| Crystal | Symmetry | Theory | Result | measured |
|---|---|---|---|---|
| VPtSi | F-43m | DFT-r2SCAN | unit cell dimension a 5.794 Å | - |
| Cu₂TlTe₂ | I4/mmm, no. 139 | DFT-PBE | unit cell dimension a 4.027 Å; lattice parameter c 15.68 Å | c = 15.21 Å (single crystal, single-crystal X-ray diffraction) |